Calculated properties

- PtS in No. 131: HSE lattice constant a 3.507 Å, lattice constant c 6.058 Å, density 10.12 g/cm³, mean distance to the nearest neighbour 2.317 Å, shortest distance from Pt to its first shell of neighbours 2.317 Å, longest distance from Pt to its first shell of neighbours 2.317 Å; vs experimental value: a = 3.47, c = 6.11 Å (X-ray powder diffraction), density = 10.04 g/cm³ (cooperite, tetragonal)
- Cu2PbTe3 in No. 44: r²SCAN lattice constant a 4.358 Å, lattice constant b 13.28 Å, lattice constant c 6.177 Å, density 6.663 g/cm³, mean distance to the nearest neighbour 2.628 Å
- V5Ge in No. 65: r²SCAN lattice constant a 4.135 Å, lattice constant b 12.31 Å, lattice constant c 3.141 Å, density 6.801 g/cm³, mean distance to the nearest neighbour 2.556 Å, mean distance from V to its 8 nearest neighbours 2.586 Å
- InSn in No. 123, at a pressure of 4 GPa: GGA-PBEsol lattice constant a 3.118 Å, lattice constant c 5.022 Å, density 7.944 g/cm³, mean distance to the nearest neighbour 3.118 Å, shortest distance from Sn to its first shell of neighbours 3.118 Å, longest distance from Sn to its first shell of neighbours 3.341 Å
- CsKSeS in No. 156: r²SCAN lattice constant a 5.270 Å, lattice constant c 6.348 Å, density 3.078 g/cm³, mean distance to the nearest neighbour 2.848 Å
- LaScZn4 in No. 191: r²SCAN lattice constant a 4.381 Å, lattice constant c 7.273 Å, density 6.117 g/cm³, mean distance to the nearest neighbour 2.730 Å
- BaSrAu4 in No. 191: r²SCAN lattice constant a 4.796 Å, lattice constant c 8.088 Å, density 10.44 g/cm³, mean distance to the nearest neighbour 2.990 Å
- TiZrSnSe6 in R3: r2SCAN+rVV10 lattice constant a 6.476 Å, lattice constant c 18.57 Å, density 5.405 g/cm³, mean distance to the nearest neighbour 2.607 Å
- tetragonal Heusler FeRh2Sb: GGA-PBEsol lattice constant a 3.986 Å, lattice constant c 7.301 Å, density 10.98 g/cm³, mean distance to the nearest neighbour 2.702 Å; vs experimental value: a = 4.07, c = 6.96 Å
- Na2ZnSnS4 in No. 121: r²SCAN lattice constant a 5.477 Å, lattice constant c 13.22 Å, density 3.001 g/cm³, mean distance to the nearest neighbour 2.458 Å, mean distance from S to its 4 nearest neighbours 2.553 Å
- SrPbO3 in C2/m: r²SCAN lattice constant a 12.38 Å, lattice constant b 3.969 Å, lattice constant c 6.718 Å, density 6.915 g/cm³, mean distance to the nearest neighbour 2.194 Å, β of the conventional cell 94.36 °; vs experimental value: SrPbO3 (perovskite, Pnma): density = 7.828 g/cm³ (from unit-cell volume)
- InGaSb2 in No. 160: r²SCAN lattice constant a 4.486 Å, lattice constant c 44.10 Å, density 5.548 g/cm³, mean distance to the nearest neighbour 2.716 Å
- LiBeP in No. 166: r²SCAN lattice constant a 3.749 Å, lattice constant c 19.68 Å, density 1.952 g/cm³, mean distance to the nearest neighbour 2.293 Å; vs experimental value: LiBeP (anti-PbFCl type, P4/nmm): density = 1.98 g/cm³
- CaAlF6 in No. 225: r²SCAN lattice constant a 8.072 Å, density 2.287 g/cm³, mean distance to the nearest neighbour 1.848 Å, shortest distance from Ca to its first shell of neighbours 2.244 Å, longest distance from Ca to its first shell of neighbours 2.244 Å
- Li2SnGeSe3S in No. 8, (100)-plane biaxial strain: +1.6%: r²SCAN lattice constant a 8.450 Å, lattice constant b 9.773 Å, lattice constant c 6.192 Å, density 4.000 g/cm³, mean distance to the nearest neighbour 2.415 Å, shortest distance from Ge to its first shell of neighbours 2.258 Å
- BaYAgSSe2 in No. 63: r²SCAN lattice constant a 4.241 Å, lattice constant b 14.06 Å, lattice constant c 10.50 Å, density 5.562 g/cm³, mean distance to the nearest neighbour 2.719 Å
- In4NPSbAs in No. 82: r²SCAN lattice constant a 5.924 Å, lattice constant c 11.50 Å, density 5.768 g/cm³, mean distance to the nearest neighbour 2.381 Å
- NiPTe in No. 156: r2SCAN+rVV10 lattice constant a 3.641 Å, lattice constant c 4.743 Å, density 6.626 g/cm³, mean distance to the nearest neighbour 2.367 Å, mean distance from P to its 3 nearest neighbours 2.287 Å
- CsY2TlSe4 in No. 187, uniaxial [0001] strain of -0.5%: r²SCAN lattice constant a 4.208 Å, lattice constant c 16.03 Å, density 5.613 g/cm³, mean distance to the nearest neighbour 3.028 Å, shortest distance from Tl to its first shell of neighbours 3.330 Å, longest distance from Tl to its first shell of neighbours 3.330 Å
- CsMgBiBr6 in No. 149: HSE lattice constant a 7.232 Å, lattice constant c 8.170 Å, density 3.794 g/cm³, mean distance to the nearest neighbour 2.824 Å
- AgIn2AsSe2 in No. 119: r²SCAN lattice constant a 4.273 Å, lattice constant c 18.57 Å, density 5.588 g/cm³, mean distance to the nearest neighbour 2.634 Å
- HgO in P3221: r2SCAN+D3(BJ) lattice constant a 3.588 Å, lattice constant c 8.761 Å, density 11.05 g/cm³, mean distance to the nearest neighbour 2.037 Å; vs experimental value: a = 3.577, c = 8.681 Å (diffraction), density = 11.14 g/cm³ (trigonal)
- Li2AgPS4 in I-42m: r²SCAN lattice constant a 5.593 Å, lattice constant c 10.18 Å, density 2.932 g/cm³, mean distance to the nearest neighbour 2.210 Å, mean distance from S to its nearest neighbour 2.055 Å
- epsilon-Au3In, at a pressure of 3 GPa: r²SCAN (remark: doubtful: the k-mesh, or the interpolation on it, may be too coarse) lattice constant a 4.677 Å, lattice constant b 5.960 Å, lattice constant c 5.165 Å, mean distance to the nearest neighbour 2.896 Å, shortest distance from Au to its first shell of neighbours 2.895 Å, longest distance from Au to its first shell of neighbours 3.005 Å; vs experimental value: Au3In (Pmmn): a = 4.746, b = 5.864, c = 5.168 Å (diffraction, on the paper's own axes)